## orthorhombic IrMo5V6 (Immm)
r²SCAN, with independent particles results
extinction coefficient k of the film at 193 nm: 2.91
n_film(193 nm): 0.90
thickness for OD 3 at 193 nm: 38 nm

## monoclinic AlCr3Li4O8 (P2/m)
r²SCAN+U results
incompressibility: 143 GPa

## KNbO3 (Pm-3m)
B3LYP results
high-frequency relative permittivity: 5.30
lowest optical phonon frequency ω_opt(Γ): -258 cm⁻¹
ω_max(Γ) with LO–TO splitting: 783 cm⁻¹
lab value: electronic permittivity = 4.69

## monoclinic O2Zr (C2/m)
HSE06 results
heat of formation: -3.5 eV/atom
lab value: O2Zr (phase not stated): formation enthalpy = -1100.6 kJ/mol (298 K)

## double perovskite InO6Sr2Ta, temperature: 300
Boltzmann equation in r²SCAN results
Tr(κL)/3 (r2SCAN, T = 300 K): 4.02 W/mK
lowest principal lattice thermal conductivity at room temperature from the phonon Boltzmann equation with r2SCAN force constants: 3.93 W/mK
ratio of κL in the most conductive direction to that in the least conductive at room temperature (Boltzmann transport, r²SCAN): 1.06
mean fractional phonon linewidth at room temperature from r²SCAN Boltzmann transport calculations: 2.80 %
Wigner coherence term as a fraction of the total lattice thermal conductivity at room temperature (r2SCAN, Boltzmann transport): 13.00 %

## SrSn3S4 (Pm)
a model fitted to full electron-phonon transport (PBEsol, on bands fitted to HSE06's, with spin-orbit coupling) results
maximum p-type power factor (direction-averaged, from a model fitted to full matrix elements): 7.8 μW/(cm K²)

## monoclinic AsSe2 (C2)
r²SCAN's bands fitted to HSE06's (with spin-orbit coupling) results
E_CBM − E_VBM of the bands used (HSE06+SOC): 1.72 eV

## triclinic Bi4O7 (P-1)
G0W0 from r²SCAN results
minimum vertical gap from one-shot GW before the excitonic correction: 2.50 eV